First-principles data

crystal, space group, system, measured, method, remark, result
ZrSiO4, Imm2, +2.4% shear strain between [100] and [001], -, DFT-PBE, doubtful, hole effective mass (harmonic mean over directions) 2.916 m_0
ordered Hf0.5Zr0.5, P-6m2, -, -, DFT-PBEsol, -, "near-Fermi-level density of states (DOS, window half-width ≈ 0.2 eV) 0.927 states/eV per atom; average v_F 3.255 10⁵ m/s"
PbSn4S5, I4/mmm, -, -, DFT-PBEsol, -, average volume per atom 24 Å3/atom
SrHfNi4Si4, C2/m, -, -, DFT-PBEsol, -, calculated E_gap 0.0 eV
rhombohedral BaTiO3, -, at 15 GPa, "BaTiO3 (R3m) at ambient pressure: highest zone-centre phonon = 522 cm⁻¹ (single crystal, Raman scattering)", DFT-PBE, without LO-TO splitting, top zone-centre optical mode 509 cm⁻¹
tetragonal LaOBiS2, -, -, -, PBE+D3(BJ), doubtful, hole effective mass (harmonic mean over directions) 1.597 m_0
NaCuHfN2, P-4m2, -, -, DFT-PBE, doubtful: the gap is so narrow that the bands may be inverted, hole effective mass (harmonic mean over directions) 1.527 m_0
melilite-type Sr2MgGe2O7, -, +0.5% uniaxial strain along [001], -, DFT-r2SCAN, -, average volume per atom 15 Å3/atom
δ′-NbN, -, +1.6% biaxial strain in the (0001) plane, -, DFT-PBEsol, -, "near-Fermi-level density of states (DOS, window half-width ≈ 0.2 eV) 0.229 states/eV per atom; average v_F 4.777 10⁵ m/s; energy difference ΔE with respect to the unstrained lattice 11.86 meV/atom; mean in-plane normal stress in the tension-positive convention 11.19 GPa"
Hf3NbO8, I-42m, -1.5% uniaxial strain along [001], -, DFT-PBE, -, average volume per atom 11 Å3/atom
cubic double perovskite Sr2CdWO6, Fm-3m, at 2 GPa, -, DFT-r2SCAN, -, lattice parameter along the a axis 8.215 angstrom; ρ_calc 6.798 g/cc; average nearest-neighbour interatomic distance 2.138 angstrom; mean bond length between the Cd site and its 6 nearest neighbours 2.199 angstrom
Pt7NiGe3Si5, Pm, -, -, DFT-r2SCAN, -, "near-Fermi-level density of states (DOS, window half-width ≈ 0.4 eV) 0.257 states/eV per atom"
InSbTe3, -, "2D sheet, -1% biaxial strain in its plane", -, DFT-PBEsol, -, average nearest-neighbour interatomic distance 2.951 angstrom; distance between the outermost atomic planes 7.143 angstrom; shortest Sb–X distance (X in the first shell) 2.969 angstrom; distance from antimony to the furthest atom in its first coordination sphere 3.125 angstrom
ordered Hf0.6Ti0.4N, R-3m, -1.5% biaxial strain in the (0001) plane, -, PET-OMAD-S (machine-learned potential), -, energy difference ΔE with respect to the unstrained lattice 5.927 meV/atom; mean in-plane normal stress in the tension-positive convention -6.159 GPa
CoNiCu2, Imm2, -, -, SevenNet-0 (machine-learned potential), without LO-TO splitting, top zone-centre optical mode 258 cm⁻¹
ordered Al0.75In0.25N, Pm-3m, -, -, DFT (LDA), doubtful, hole effective mass (harmonic mean over directions) 0.407 m_0
ordered Si0.5Ge0.5, Pmma, -, -, MS2, -, calculated smallest direct gap 0.951 eV
NaAu2Ag2P4, P-3m1, -, -, PET-OMat-S (machine-learned potential), -, elastic tensor component C11 99.94 GPa; elastic tensor component C12 72.13 GPa; elastic tensor component C13 26.68 GPa; elastic tensor component C33 51.65 GPa; elastic tensor component C44 -13.73 GPa
GeTe, F-43m, -, -, DFT-PBEsol, doubtful: it includes the strain energy of another functional's geometry, ΔE relative to the B1 phase 361.3 meV/atom
In2GaAl3N6, P31m, +1.2% uniaxial strain along [0001], -, RPBE, -, m_e* 0.18 m_0
BaHfNi4Al6, P6/mmm, -, -, DFT (LDA), doubtful: it includes the strain energy of another functional's geometry, formation energy from the elements -0.4 eV/atom
Li8GeO6, P63cm, -, -, DFT-HSE06, -, calculated E_gap 5.7 eV
ordered Sn0.5Ge0.5S, -, "2D sheet, -1.5% uniaxial strain in its plane, at right angles to a shortest lattice vector", -, HSE06@PBE, -, electron affinity (EA) 3.5 eV
CaCu5, P6/mmm, -, -, DFT-PBE, -, elastic tensor component C33 175.5 GPa; elastic tensor component C44 44.99 GPa; Poisson's ratio (Hill) 0.305; v_L (polycrystal) 4.755 km/s; polycrystalline transverse sound velocity 2.517 km/s; θ_D from elastic constants 337.2 K
ZnTe, P6_422, +1.5% biaxial strain in the (0001) plane, unstrained ZnTe (F-43m): volume = 28.22 Å³/atom (diffraction), bond-order (force field), doubtful: it relaxed to a cell whose proportions differ from the given one's by over 8%, average volume per atom 25 Å3/atom
Pd2GeSi, P21, -, -, DFT-PBEsol, -, formation energy from the elements -0.4 eV/atom
SrScSn2Si2, Amm2, -, -, DFT (LDA), -, "near-Fermi-level density of states (DOS, window half-width ≈ 0.2 eV) 0.428 states/eV per atom"
WMo2N3, Cm, -, -, PET-MAD-S 1.6 (machine-learned potential), -, G_Hill 170.0 GPa; E_VRH 431.6 GPa; total energy minus that of the C2/m configuration in which 33% of pairs are unlike 1.593 meV/atom; Poisson's ratio (Hill) 0.269; v_L (polycrystal) 6.820 km/s; polycrystalline transverse sound velocity 3.832 km/s
GeSiO4, Cmmm, -1.6% uniaxial strain along [100], -, rigid-ion Morse (force field), -, energy difference ΔE with respect to the unstrained lattice 2.566 meV/atom; axial stress under uniaxial loading (tensile positive) -5.896 GPa
K3Mo2O7I, P6_3/mmc, on the lattice of K3Mo2O7Br, -, HSE03, -, calculated E_gap 3.7 eV
2H-CuGaO2, P63/mmc, "+2% biaxial strain in the (0001) plane, other dimensions held", -, DFT-r2SCAN, -, minimum optical phonon frequency ω_min at the Γ point (imaginary modes negative) 55.23 cm⁻¹; ⟨ε_∞⟩ 5.396; isotropically averaged refractive index n(λ → ∞) 2.323
YMn2Al2, Imma, -, -, DFT-PBE, -, lattice parameter along the a axis 4.136 angstrom; lattice parameter b 6.275 angstrom; lattice parameter c 12.81 angstrom